Within HSE06, Sb2O2(CO3) [Cc] is found to have a calculated VBM–CBM gap of 4.71 eV.

Within PBEsol, quasi-harmonic to first order, intermetallic TaRe [Pm-3m] is found to have an average linear thermal expansion coefficient at 300 K (PBEsol) of 4.7 ppm/°C, a DFT-PBEsol average linear TEC in the range 300–1000 K of 4.9 ppm/°C and a GGA-PBEsol mean Grüneisen coefficient at 300 K of 1.69.

Within rev-vdW-DF2, infinite-layer CaCuO2 is found to have a ρ_calc of 4.80 g/cc, an E_compound − E_competing phases of 17 meV/atom and a total density of states (TDOS) at EF of 0.17 per eV per atom.

Within r²SCAN, LiSc2Ru [Fm-3m] is found to have a volume per atom of 17.3 Å³ per atom.

Within PBEsol, Reuss's bound at 300 K, ZrGeSb [P4/nmm] is found to have a PBEsol-calculated K_Reuss at 300 K of 104.7 GPa.

TlSeCl [P2] was studied in r2SCAN+rVV10, where its K0 equals 18 GPa.

Ba2HOBr [Cmme] was studied in at 0 K, the Pockels tensor, where its largest clamped electro-optic coefficient equals 0.00 pm/V, its maximum clamped n³r/ε (ε along the applied field) equals 0.00 pm/V and its maximum clamped electro-optic figure of merit n³r equals 0.0 pm/V.

RbSb4O6Cl [P6/mmm] was studied in HSE06, where its calculated minimum direct energy gap equals 3.95 eV.

Within r²SCAN, RaPdN2 [P2/m] is found to have a ρ_calc of 7.01 g/cc, an E_compound − E_competing phases of 201 meV/atom, a cohesive energy (E_coh) of 4.00 eV/atom and a total density of states (TDOS) at EF of 0.41 per eV per atom.

Within r2SCAN+rVV10, barium iodide (BaI4) [P-1] is found to have a total magnetic moment per atom of 0.00 μB per atom.

Within r²SCAN, lithium barium antimonide (LiBaSb) [P63/mmc] is found to have a volume per atom of 32.2 Å³ per atom. Experiment gives it a volume of 31.22 Å³/atom (293 K, diffraction).

Within r²SCAN, LaSbO4 [C2/c] is found to have a formation energy per atom of -2.52 eV/atom.

Within r²SCAN, intermetallic Cu2In3 [P-3m1] is found to have a formation energy per atom of 0.01 eV/atom.

HfSeS [R3m] was studied in DD-RSH-CAM with spin-orbit coupling, where its calculated DD-RSH-CAM direct–fundamental gap difference Eg,dir − Eg equals 1.28 eV.

actinium bismuth telluride (Ac2BiTe) [R-3m] was studied in anisotropic Eliashberg theory in PBEsol, where its superconducting critical temperature Tc (anisotropic Migdal–Eliashberg) equals 0.0 K.

Within r²SCAN, zirconium ruthenium antimonide (Zr6RuSb2) [P-62m] is found to have a formation energy per atom of -0.66 eV/atom.

Within r2SCAN+rVV10, Rb3Ba4O [P4/mmm] is found to have a ρ_calc of 2.79 g/cc, a cohesive energy (E_coh) of 2.32 eV/atom and a total density of states (TDOS) at EF of 0.749 per eV per atom.

cesium scandium tin selenide (CsScSnSe4) [Pm] was studied in r2SCAN+rVV10, where its ρ_calc equals 4.48 g/cc, its E_compound − E_competing phases equals 33 meV/atom and its cohesive energy (E_coh) equals 4.01 eV/atom.

CrMoO6 [C2] was studied in r2SCAN+rVV10, where its volume per atom equals 12.7 Å³ per atom.

rhodium selenide (RhSe3) [C2/m] was studied in r2SCAN+D4, where its ρ_calc equals 6.53 g/cc and its total density of states (TDOS) at EF equals 0.475 per eV per atom.

silver gold bromide (AgAuBr2) [Pccm] was studied in r²SCAN, where its hole effective mass in the heaviest direction equals 0.93 m0, its energy separation to the next band at the valence band maximum equals 0.95 eV, its minimum CB to CB+1 separation ΔE_min around the CBM equals 0.75 eV, its closest approach in energy of the top valence band to the next lower band around the VBM equals 0.83 eV and its average in-plane hole effective mass (r2SCAN) equals 0.39 m0.

Within r²SCAN, rhodium cadmium hydride (RhCdH3) [Pm-3m] is found to have a calculated VBM–CBM gap of 0.00 eV.

Within r²SCAN, strontium nickel zirconium oxide (Sr2NiZrO6) [R-3] is found to have a formation energy per atom of -2.72 eV/atom.

silver oxide (AgO) [P2/m] was studied in r²SCAN, where its max. atomic moment equals 0.21 μ_B, its volume magnetization μ0M equals 0.04 T, its magnitude of the spin polarization at the Fermi level equals 6 % and its min(E_non-FM) − EFM equals 9 meV per magnetic atom.